Computed values

compound & symmetry & system & method & remark & computed energy gap [eV] & measured \\
\hline
C & Fd-3m & (111) surface, 12.3 Å film, hydrogen-capped & HSE06 hybrid DFT & - & 3.31 & bulk C (diamond, Fd-3m): band gap = 5.3 eV (0 K) \\
La₂Si₃N₄O₃ & P4̄2₁m, tetragonal & - & HSE03 & - & 3.89 & - \\
B₂NP & P3m1, trigonal & (112̄0) surface plane, 7.2 Å film & HSE06 hybrid DFT & - & 1.89 & - \\
hexagonal cadmium(II) telluride & P6₃mc, hexagonal & (101̄0) surface plane, 15.7 Å film & HSE06@PBE & - & 1.93 & CdTe (P63mc): band gap = 1.47 eV (film, UV-Vis absorption) \\
MgZnCl4 & C2/m & sheet, 2 layers & LDA (VWN) & - & 4.23 & - \\
Cu₂SnBi & P6̄m2, hexagonal & (112̄0) surface plane, 8.5 Å film & PBE+D3 & - & 0.00 & - \\
TiSnS₂Se₂ & C2/m, monoclinic & - & PBE+rVV10L & - & 0.00 & - \\
TiSi₃C₄ & P3m1, trigonal & (112̄0) surface plane, 7.8 Å film & HSE06 hybrid DFT & - & 1.58 & - \\
MnNiTe₂ & P3̄m1, trigonal & - & MS2 & doubtful & 0.00 & - \\
4H-niobium(IV) selenide & P6̄m2, hexagonal & two-dimensional crystal, 1 layer & optB88-vdW & - & 0.00 & bulk NbSe2 (P-6m2): band gap = 0 eV (a metal, no gap) \\
FeSi-type ruthenium monosilicide & P2₁3, cubic & (001) surface plane, 9.4 Å film & PBE+D2 & - & 0.00 & bulk RuSi (P213): band gap = 0.31 eV (activated resistivity) \\
YRu₂P₂ & I4/mmm, tetragonal & (100) surface plane, 10.0 Å film & r²SCAN+SOC & - & 0.00 & - \\